Computed values

With DFT-r2SCAN, we obtain for AlPd6Fe (space group No. 225) a mean atomic volume of 14.4 Å3/atom.
With DFT-r2SCAN, we obtain for SnFeCa (space group No. 129) a mean atomic volume of 23.7 Å3/atom.
Calculations on Bi2Pd3S2 (space group No. 166) with DFT-r2SCAN yield a mean atomic volume of 20.9 Å3/atom.
Calculations on In2AuAgTe4 (space group No. 4) with r2SCAN+rVV10 yield a mean atomic volume of 33.1 Å3/atom.
Calculations on VCrI2Cl2 (space group No. 15) with r2SCAN+U+rVV10 yield a mean atomic volume of 27.3 Å3/atom.
With DFT-r2SCAN, we obtain for Na2SrAsO4F (space group No. 140) a mean atomic volume of 13.0 Å3/atom.
With DFT-r2SCAN, we obtain for PaLi3O4 (space group No. 139) a mean atomic volume of 10.7 Å3/atom.
Calculations on Sc3SbS6 (space group R3) with r2SCAN+rVV10 yield a mean atomic volume of 21.9 Å3/atom.
With DFT-r2SCAN, we obtain for CoK2H5 (space group No. 63) (NSP calculation) a mean atomic volume of 15.7 Å3/atom.
Calculations on LuSmO3 (space group No. 8) with DFT-PBE yield a mean atomic volume of 14.3 Å3/atom.
With DFT-r2SCAN, we obtain for Mn2MgN3 (space group No. 151) a mean atomic volume of 9.1 Å3/atom.
Calculations on Na2Sr(OH)2S·6H2O (space group Cm) with r2SCAN+rVV10 yield a mean atomic volume of 9.4 Å3/atom.
With r2SCAN+rVV10, we obtain for MnSb2S4 (space group Pnma) a mean atomic volume of 22.3 Å3/atom. In the lab, MnSb2S4 (Pnma) shows a volume of 22.45 Å³/atom (diffraction).
Calculations on ThNTe (space group No. 129) with r2SCAN+rVV10 yield a mean atomic volume of 23.5 Å3/atom.
With HSEsol, we obtain for Cs2Pt3Se4 (space group Fmmm) a mean atomic volume of 28.9 Å3/atom.
With r2SCAN+U, we obtain for TiRbI3 (space group No. 62) a mean atomic volume of 40.9 Å3/atom. In the lab, TiRbI3 (P63cm) shows a volume of 38.58 Å³/atom (diffraction).
Calculations on AuNaS2 (space group No. 127) with DFT-r2SCAN yield a mean atomic volume of 21.6 Å3/atom.
With DFT-r2SCAN, we obtain for HfPbF7 (space group No. 1) a mean atomic volume of 15.2 Å3/atom.
Calculations on NiNa2N (space group No. 164) with DFT-r2SCAN yield a mean atomic volume of 15.4 Å3/atom.
Calculations on Y2Te2S (space group R-3m) with r2SCAN+rVV10 yield a mean atomic volume of 30.4 Å3/atom.
With DFT-PBEsol, we obtain for Hg2Li5As3Se12 (space group No. 82) a mean atomic volume of 24.1 Å3/atom.
Calculations on Cr3AlC (space group Pm-3m) (no spin) with DFT-r2SCAN yield a mean atomic volume of 11.2 Å3/atom.
With DFT-r2SCAN, we obtain for Pd2FeTe2 (space group No. 11) a mean atomic volume of 20.8 Å3/atom.
Calculations on barite-type MnBaO4 with DFT-r2SCAN yield a mean atomic volume of 15.1 Å3/atom. In experiments on MnBaO4 (Pnma), the volume is 15.10 Å³/atom (diffraction).